Simulation summary

Ir3FeRu [C2/m], (100) slab, 9.7 Å thin film / r²SCAN (remark: doubtful) / net magnetization 0.54 Bohr magnetons per atom
Cr2Pd2C, (10-11) film, about 7 Å thick (on the ordered crystal's own axes) / GGA-PBEsol (remark: doubtful) / net magnetization 0.20 Bohr magnetons per atom
Ni2PtCo2 [I4/mmm], (110) slab, 5.5 Å thin film / HSE06 (remark: doubtful: the run may have ended in a false, metastable or unconverged electronic or spin state) / net magnetization 1.26 Bohr magnetons per atom
SnMnCs2Te4 [Fddd], (001) slab, 6.3 Å thin film / GGA-PBEsol / net magnetization 0.62 Bohr magnetons per atom
FeMo3Nb4 [Pmmm] / r²SCAN / net magnetization 0.14 Bohr magnetons per atom
D03 Fe3Ge / r²SCAN / net magnetization 1.79 Bohr magnetons per atom [expt.: saturation moment per atom = 1.323 μB (saturation magnetisation)]
Rh2CoSn [I4/mmm], (100) surface, 4.0 Å film / MS1 / net magnetization 0.73 Bohr magnetons per atom
Co4Rh3 [R3m] / GGA-PBEsol / net magnetization 1.07 Bohr magnetons per atom
Al5CoTaTi3 [P4mm], (110) slab, 7.9 Å thin film / GGA-PBEsol / net magnetization 0.02 Bohr magnetons per atom
Ru2PuSi2 [I4/mmm] / r²SCAN+SOC / net magnetization 1.03 Bohr magnetons per atom
Rh2MnSc [Fm-3m], (110) slab, 8.7 Å thin film / GGA-PBEsol / net magnetization 1.09 Bohr magnetons per atom
Ni2Pt3Co [C2/m], (010) slab, 8.0 Å thin film / GGA-PBEsol / net magnetization 0.81 Bohr magnetons per atom